CuPd$_3$Ni$_2$ (#12) / PBEsol+DMFT at 600 K with a fixed double counting, paramagnetic / paramagnet's gap by DMFT 0.0 eV / mass enhancement by DMFT 2.05 / electronic heat capacity coefficient γ by DMFT, per formula unit 65.0 mJ/(mol K²) / largest instantaneous local moment along one axis by DMFT 1.06 μB / paramagnet's largest lasting local moment along one axis by DMFT 0.64 μB
Co$_3$Se$_4$ (#162) / r2SCAN meta-GGA / shear modulus 49 GPa / Young's modulus 122 GPa
Cu2Ga2O5 (P-1) / r2SCAN meta-GGA / net moment 0.00 μB/atom
V$_5$Ba$_2$As$_5$ (#87) / r2SCAN meta-GGA / energy of formation -0.79 eV/atom
CrSeAt (#59) / r²SCAN+rVV10 (remark: the magnetic order is undecided) / net moment 1.00 μB/atom
AlZrMoS5 (P3) / r²SCAN+rVV10 / density 3.86 g/cm³ / energy above competing phases 69 meV/atom / cohesive energy 5.18 eV/atom / states at Fermi level 0.17 per eV per atom
AgGeSb$_2$ (#6) / r²SCAN+rVV10 / volume 25.1 Å³/atom
Zr$_3$N$_4$ (#12) / r2SCAN meta-GGA / shear modulus 115 GPa / Young's modulus 287 GPa; vs experimental value: Zr3N4 (Pnma): Young's modulus = 171.5 GPa (film, mean of five paired hardness and modulus readings)
Cs8CrAs14O4 (C2) / HSE06 hybrid DFT / calculated least direct gap 1.15 eV / calculated band gap with spin-orbit coupling 1.12 eV
ScNi5 (P63mc) / r2SCAN meta-GGA / largest atomic moment 0.61 μB / magnetisation 0.33 T / size of the spin polarisation at Fermi level 36 % / lead of parallel spins over the best other order 23 meV per magnetic atom
Sn$_5$AuGe (#6) / r2SCAN meta-GGA / calculated band gap 0.00 eV
FeLiGe (#11), element: Fe / r²SCAN, calibrated / isomer shift of ⁵⁷Fe 0.24 mm/s